Task: estimate the WC result for the (110) face of zinc-blende Si₀.₅Ge₀.₅ (9.8 Å film with H-terminated surfaces).
Answer: theoretical lowest direct band-gap energy E_dir 1.085 eV

Task: estimate the rev-vdW-DF2 result for orthorhombic platinum silicide [Pnma].
Answer: N(E) within ~0.2 eV of EF 0.222 states/eV per atom

Task: estimate the DFT (r2SCAN) result for a neutral Mg vacancy defect (site 2 of 3) in trigonal magnesium cadmium zinc selenide Mg₃CdZn₂Se₆ [P3m1] (vs. pure elements, 36 atoms/cell).
Answer: defect formation energy 5.42 eV

Task: estimate the DFT (PBEsol) result for the (100) surface of TiVO4 [I-4m2] (7.5 Å film).
Answer: net magnetization 0.12 μB per atom

Task: estimate the DFT (PBEsol) result for the (112̄0) face of rhombohedral intermetallic PtHg₂GaPb₂ [R3̄m] (4.7-Å-thick slab).
Answer: N(E) within ~0.2 eV of EF 0.542 states/eV per atom

Q: What does DFT-LDA give for the (010) face of orthorhombic chromium tungsten boride CrWB₂ [Amm2] (7.6-Å-thick slab) (remark: doubtful)?
A: The theoretical band-gap energy is 0.00 eV.

Task: estimate the r2SCAN+rVV10 result for the (100) face of tetragonal HfThSi₂O₈ [I4̄m2] (10.3-Å-thick slab).
Answer: ionization potential (IP) 7.30 eV

Task: estimate the MACE-MPA-0 (machine-learned potential) result for hexagonal magnesium rhenium nitride MgReN₂ [P6₃/mmc].
Answer: cell volume per atom 9.8 Å³/atom

Task: estimate the DFT (r2SCAN) result for monoclinic aluminum gallium vanadium selenide AlGaV₂Se₈ [C2] (remark: doubtful: it includes the strain energy of another functional's geometry).
Answer: heat of formation -0.63 eV/atom

Q: What does DFT-LDA give for an atomically thin sheet of orthorhombic Sb₂Se₃ (antimony triselenide) [Pnma] (1L)?
A: The electron affinity χ is 4.44 eV.
Experiment gives Sb2Se3 (Pnma) an electron affinity of 4.15 eV.

Task: estimate the DFT (PBE) result for the (100) face of tetragonal cobalt nickel silicide CoNiSi₄ [P4/nmm] (3.8-Å-thick slab).
Answer: N(E) within ~0.2 eV of EF 0.510 states/eV per atom

Task: estimate the DFT (r2SCAN) result for a neutral Mg vacancy defect (site 1 of 2) in orthorhombic ordered Mg₀.₇₅Zn₀.₂₅O [Cmmm] (calculated in a cell of 32 atoms).
Answer: mean outward relaxation of the nearest neighbours around the defect 0.146 Å and maximum host-atom displacement 0.148 Å

Task: estimate the DFT (PBE) result for the (112̄0) face of trigonal SbPbAsO₆ [P312] (10.4-Å-thick slab).
Answer: surface energy per unit area 0.70 J/m^2

Q: What does vdW-DF-cx give for a Si-for-Ga substitution (site 3 of 4) in trigonal ordered GaSe₀.₇₅S₀.₂₅ [P3m1] (doped with 25% silicon) (remark: doubtful)?
A: The cell spin magnetic moment is 0.125 μ_B and the largest single-site spin moment (m_max) is 0.024 μ_B.

Q: What does DFT (PBE) give for the (11-20) surface of Ga2NAs [R3m] (5.4 Å film) (remark: doubtful: it includes the strain energy of another functional's geometry)?
A: The surface energy per unit area is 0.34 J/m^2.

Task: estimate the WC result for the (001) face of Pt2Mo-type VNi₂ [Immm] (7.5-Å-thick slab).
Answer: workfunction 4.47 eV

Task: estimate the DFT (PBE) result for the (100) face of monoclinic cobalt nickel silicide CoNiSi₂ [P2₁] (8.8-Å-thick slab).
Answer: theoretical band-gap energy 0.00 eV

Q: What does DFT (PBEsol) give for SnSi5 [I-4m2]?
A: The cell volume per atom is 22.2 Å³/atom.

Q: What does MACE-MPA-0 (machine-learned potential) give for monoclinic magnesium cadmium zinc oxide Mg₃CdZn₂O₆ [Cm]?
A: The heat of formation is -2.04 eV/atom.

Q: What does HSE06@PBE give for Bi substituting for Hf in monoclinic HfO2 [P21/c] (1 in 8)?
A: The theoretical maximum gap around the Fermi energy is 3.812 eV, the theoretical occupied-unoccupied gap is 0.795 eV, the cell spin magnetic moment is 0.999 μ_B and the largest single-site spin moment (m_max) is 0.182 μ_B.
Experimentally, undoped HfO2 (monoclinic, P21/c) has a band gap of 6.0 eV (approximate).

Q: What does PBE+D3(BJ) give for an atomically thin sheet of β-gallium selenide (3L)?
A: The electron affinity χ is 4.01 eV.
Experimentally, GaSe (phase not stated) has an electron affinity of 3.35 eV.

Task: estimate the PW91 result for rhombohedral ordered Ge₁.₅Si₁.₅N₄ [R3].
Answer: theoretical maximum gap around the Fermi energy 3.232 eV and theoretical occupied-unoccupied gap 3.232 eV

Task: estimate the DFT (PBE) result for the (112̄0) face of hexagonal intermetallic AgIn [P6̄m2] (9.5-Å-thick slab).
Answer: workfunction 3.99 eV

Task: estimate the PET-OMAD-S (machine-learned potential) result for a Zn-for-Al substitution (site 1 of 2) in trigonal GaAl₂BSb₄ [P3m1] (substituted fraction x = 1/8).
Answer: energy of substitution 0.30 eV

Q: What does LAK give for a neutral Al vacancy (site 1 of 2) in dhcp Al [P63/mmc] (36-atom cell)?
A: The N(E) within ~0.4 eV of EF is 0.374 states/eV per atom.

Task: estimate the DFT-LDA result for the (111) surface of fluorite-type CoSi2 [Fm-3m] (18.6 Å film) (remark: doubtful: it includes the strain energy of another functional's geometry).
Answer: surface energy per unit area 1.81 J/m^2

Task: estimate the rev-vdW-DF2 result for a neutral interstitial H atom in monoclinic ordered Ge₀.₁₂₅Si₀.₈₇₅ [Pm] (32-atom cell, Ge-rich growth conditions) (remark: doubtful: it includes the strain energy of another functional's geometry).
Answer: defect formation energy 1.58 eV

Task: estimate the MACE-MPA-0 (machine-learned potential) result for La2MnGa6 [Fm-3m].
Answer: heat of formation -0.59 eV/atom

Q: What does PET-OMat-S (machine-learned potential) give for the (112̄0) face of rhombohedral magnesium tin arsenide MgSnAs₂ [R3m] (8.6-Å-thick slab)?
A: The surface energy per unit area is 0.46 J/m^2.

Q: What does DFT (PBE) give for the (110) face of Heusler LiAg₂Sn (6.9-Å-thick slab)?
A: The workfunction is 4.19 eV.

Q: What does PET-OMat-S+D3(BJ) (machine-learned potential) give for a neutral Ag vacancy defect in tetragonal silver thiogallate (vs. pure elements, 32 atoms/cell)?
A: The defect formation energy is 0.56 eV.

Task: estimate the HSE06@PBE result for a neutral O vacancy defect (site 2 of 2) in rhombohedral ordered Ga₁.₅Al₀.₅O₃ [R3] (calculated in a cell of 40 atoms).
Answer: theoretical maximum gap around the Fermi energy 3.805 eV and theoretical occupied-unoccupied gap 3.805 eV
When Ga1.5Al0.5O3 (alloy, monoclinic beta, C2/m) is measured, the band gap is 5.15 eV (film, XPS energy loss onset).